formula; space group; system; theory; calculated band gap [eV]; expt.
CaPtAs2O8; C2/m; +1% biaxial strain in the (001) plane; PBE0; 4.03; -
δ-GaSe; P63mc; -1% uniaxial strain along [11-20]; GW (G0W0 from PBEsol); 1.85; GaSe (P63mc): band gap = 3.0 eV (film, 2 layers, 77 K, scanning tunnelling spectroscopy)
ZnPbF6; R-3; +1% uniaxial strain along [1-100]; GW (G0W0 from r2SCAN); 5.13; -
Zr2TiN; P6_3/mmc; -; HSE06; 0.00; -
Lu2SnN; R-3m; -; HSE06; 0.00; -
LuHfSbO6; P312; on the lattice of LaHfSbO6; DD-r2SCANH+SOC; 5.75; -
AsSeBr; R3m; on the lattice of SbSeBr; LDA; 0.81; -
Eu2O2Se; P-3m1; -3% uniaxial strain along [11-20], other dimensions held; SCAN+rVV10; 0.00; -